DFT results

Compound  Symmetry  Case  Theory  Remark  Theoretical least direct gap [eV]  experimental value
orthorhombic ErBiW2O9  Pnma  on the r2SCAN structure  an optimally tuned hybrid  4f levels left out  4.90  -
SrO2  I4/mmm  -  B3LYP  -  5.11  -
AsSeI  P21/c  on the r2SCAN+rVV10 structure  G0W0 from r2SCAN, plus r2SCAN's shift by spin-orbit coupling  -  2.24  -
orthorhombic perovskite AgNbO3  Pbcm  on the r2SCAN structure  G0W0 from PBE  -  3.33  band gap = 2.8 eV (polycrystal, UV-vis absorption)
rutile SnO2  -  on the r2SCAN structure  G0W0 from r2SCAN, plus r2SCAN's shift by spin-orbit coupling  -  3.31  band gap = 3.62 eV (300 K)
orthorhombic Li2CdGeS4  Pmn2_1  -  r2SCAN0  -  4.49  optical gap = 3.15 eV (powder, direct, diffuse reflectance)
tetragonal TmPO4  I4_1/amd  -  DFT (r2SCAN)  4f levels left out  6.98  -
cubic KI  Fm-3m  on the r2SCAN+rVV10 structure  G0W0 from r2SCAN  -  6.64  band gap = 6.3 eV (direct)
orthorhombic KAg11V4O16  Pbca  on the r2SCAN structure  hybrid DFT (HSE06)  -  2.08  -
tetragonal Ba3InS4Cl  I4/mcm  on the r2SCAN+rVV10 structure  HLE17  -  3.47  -
bytízite (Cu3SbSe3)  -  on the r2SCAN structure  CAM-B3LYP  -  4.03  -
beta-AgI  -  -  HSE06+D3  -  2.52  band gap = 2.8 eV
cubic Tl2Cd2(SO4)3  P2_13  -  DFT (PBE)  -  4.01  -
orthorhombic PbB4O7  Pmn2_1  -  B3LYP  -  6.63  -
monoclinic K2AgIn3Se6  C2/c  on the r2SCAN+rVV10 structure  PBE0  -  2.76  -
C  Fd-3m  -  BEEF-vdW  -  5.67  smallest direct gap = 7.3 eV (diamond)